Computed values

At the r2SCAN+rVV10 level, RbTe₂Se [R3m, No. 160] shows a volume of 35 Å³/atom.

At the r2SCAN+rVV10 level, MgGa2Te2Se2 [P-3m1] shows a volume of 28 Å³/atom.

At the r2SCAN+rVV10 level, AlIn₇P₈ [F4̄3m, No. 216] shows a volume of 25 Å³/atom.

At the r2SCAN level, BiBaNa [P6̄2m, No. 189] shows a volume of 37 Å³/atom. In the lab, it shows a volume of 36.16 Å³/atom (diffraction).

According to r2SCAN, Sn₂La₂O₇ pyrochlore has a volume of 14 Å³/atom.

At the r2SCAN level, RuNdGeF [P4/nmm, No. 129] shows a volume of 17 Å³/atom.

According to r2SCAN+rVV10, SnZnN₂ [P4̄m2, No. 115] has a volume of 13 Å³/atom.

At the r2SCAN+rVV10 level, TaIn₃Se₄ [I4̄3m, No. 217] shows a volume of 30 Å³/atom.

At the r2SCAN+rVV10 level, VCuTl₂Se₄ [C2, No. 5] shows a volume of 26 Å³/atom.

At the r2SCAN level, RhAgO₃ [R3̄, No. 148] shows a volume of 12 Å³/atom.

At the r2SCAN level, NiBa₃O₅ [I4/mcm, No. 140] shows a volume of 17 Å³/atom.

At the vdW-DF-cx level, SbSeO₃F₃ [P3, No. 143] shows a volume of 14 Å³/atom.

At the r2SCAN+rVV10 level, InBiBa₂Se₅ [Pnma, No. 62] shows a volume of 31 Å³/atom. When InBiBa2Se5 (Cmc21) is measured, the volume is 30.29 Å³/atom (293 K, diffraction).

At the r2SCAN+U level, V₂IrGaO₈ [Pnnm, No. 58] shows a volume of 12 Å³/atom.

At the HSE06 level, Be₂PoTe [P4̄m2, No. 115] shows a volume of 24 Å³/atom.

At the r2SCAN+U level, VCaO₂ [R3̄m, No. 166] shows a volume of 12 Å³/atom.